Calculated properties

- TiO2 (space group P3121), neutral Ti vacancy, 27-atom cell: r2SCAN+D3(BJ)-ATM calculated widest gap near the Fermi level 1.900 eV, calculated gap between filled and empty levels 0.606 eV; vs measured: undoped TiO2 (anatase, I41/amd): band gap 3.23 eV
- ordered ZnTe0.75S0.25 (space group #215), neutral native sulfur interstitial, 32-atom supercell, referenced to the pure elements: PBE (remark: doubtful: it includes the strain energy of another functional's geometry) defect formation energy 1.4 eV
- RbMnSb (space group P4/nmm), Mg substituting for Mn, under -1.5% of biaxial strain in the (001) plane (on the ordered crystal's own axes), 1 in 8: BLYP net spin moment of the cell 5 μB, largest spin moment on one atom 3.881 μB
- NiCu4 (space group #166), (10-11) face, 4.3-Å-thick slab: PBEsol density of states within about 0.2 eV of the Fermi level 0.589 states/eV per atom
- RbNiFeAs2 (space group #119), (1 0 0) face, 3.8-Å-thick slab: LDA (remark: doubtful) density of states within about 0.2 eV of the Fermi level 0.967 states/eV per atom
- In2BrI (space group Amm2), (010) surface, 11.6 Å film: PBE electron affinity 3.6 eV
- Bi2Te2Se (space group #160), neutral tellurium antisite on the selenium site, 35-atom simulation cell: HSE06@PBE calculated widest gap near the Fermi level 0.752 eV, calculated gap between filled and empty levels 0.752 eV; vs measured: undoped Bi2Te2Se (kawazulite, rhombohedral tetradymite-type, R-3m): band gap 0.3 eV (single crystal, 295 K, infrared reflectance with Kramers-Kronig analysis)
- SnGe2 (space group #156), indium substitutional on germanium (next to 4 Ge), substituted fraction x = 1/16: PBEsol lattice constant a 4.250 Å, lattice constant c 10.39 Å, mean distance from the doped site to its 4 nearest neighbours 2.619 Å, change in volume per atom 1.466 %
- TaNbVN3 (space group #38), neutral vanadium vacancy defect, 30-atom simulation cell: PBE mean outward shift of the defect site's first shell of neighbours 0.134 Å, largest shift of a host atom 0.161 Å
- TiPtSi2 (space group #31), (1 0 0) face, 8.1-Å-thick slab: PBEsol surface energy 1.3 J/m2
- LiNa2AgO2 (space group #15): PBEsol+D3 energy of formation -1.2 eV/atom
- melilite-type Ba2ZnGe2O7, antimony substitutional on germanium, substituted fraction x = 1/4: MACE-MPA-0+D3(BJ) (machine-learned potential) substitution energy 2.2 eV
- CuCrF4 (space group #65), (1 0 0) face, 13.5-Å-thick slab: SevenNet-l3i5 (machine-learned potential) surface energy 0.6 J/m2
- ilmenite-type cobalt titanate, (0001) face, 9.2-Å-thick slab: PBEsol work function 4.8 eV
- ordered InTe0.5Se0.5 (space group #123): PBE lattice constant a 4.315 Å, lattice constant c 6.156 Å
- RhAsI (space group #156): PBE+D3(BJ) density of states within about 0.4 eV of the Fermi level 0.449 states/eV per atom
- ordered In0.6Al0.4P0.4As0.6 (space group #8), neutral aluminum antisite on the indium site (next to 4 As), 30-atom simulation cell: PBE mean outward shift of the defect site's first shell of neighbours -0.146 Å, largest shift of a host atom 0.173 Å
- MgHf2O5 (space group #63), (0 0 1) face, 10.5-Å-thick slab: PW91 electron affinity 2.0 eV
- SrPtIn2 (space group #63), (0 0 1) face, 16.0-Å-thick slab: PBEsol work function 3.7 eV
- 2H-WSSe (space group #186), 2D sheet, 2L: PBE hole mass (harmonic mean over directions) 1.027 m_e
- Pa3Sb4 (space group #220), neutral antimony vacancy defect, 28-atom simulation cell: PBEsol density of states within about 0.4 eV of the Fermi level 2.451 states/eV per atom
- TiNb4AlC2 (space group #187), lead substitutional on aluminum, substituted fraction x = 1/4: PBEsol (remark: doubtful: the cells may differ in a second way, such as a distortion that only some of them made, so their differences needn't come from the stated change) density of states within about 0.4 eV of the Fermi level 0.695 states/eV per atom
- ordered HgSe0.5Te0.5 (space group #156), zinc substitutional on mercury (next to 1 Se and 3 Te), substituted fraction x = 1/18: MACE-MPA-0 (machine-learned potential) substitution energy -0.7 eV
- Ga3AlAs4 (space group P1), neutral Al vacancy, under +1% of biaxial strain in the (001) plane ({311} on the underlying cubic axes), 32-atom cell, from the pure elements: PW91 (remark: doubtful: it includes the strain energy of another functional's geometry) defect formation energy 3.4 eV
- AgTlSe (space group Pnma): r2SCAN volume 25 Å³/atom; vs measured: volume 25.11 Å³/atom (diffraction)
- AlN (aluminum nitride) (space group #225), (0 0 1) face, 10.1-Å-thick slab: rSCAN (remark: doubtful: it includes the strain energy of another functional's geometry) surface energy 1.5 J/m2
- ZrN (zirconium nitride) (space group #194), neutral nitrogen vacancy defect, biaxially strained by +0.8% in the (0001) plane, supercell of 36 atoms, zirconium-rich: PBEsol defect formation energy -0.3 eV
- zinc-blende gallium arsenide: SCAN (remark: doubtful: it includes the strain energy of another functional's geometry) energy of formation -0.4 eV/atom; vs measured: formation enthalpy -17 kcal/mol (298 K)
- WMoSe4 (space group P-1), Sb substituting for Mo, 1 in 4: PBE+rVV10L (remark: doubtful) net spin moment of the cell 0.955 μB
- alpha-SnO (space group P4/nmm), sheet, 2 layers: LDA ionization energy 4.7 eV; vs measured: SnO (P4/nmm): ionisation energy 4.65 eV (film, p-type, measured in air, photoelectron spectroscopy in air)
- Ru2Rh (space group #12), (0 0 1) face, 12.3-Å-thick slab: r2SCAN calculated band gap 0.0 eV
- ordered Hg0.5Zn0.5Se0.5Te0.5 (space group #160): PBE+D4 (remark: doubtful: it includes the strain energy of another functional's geometry) energy of formation -0.3 eV/atom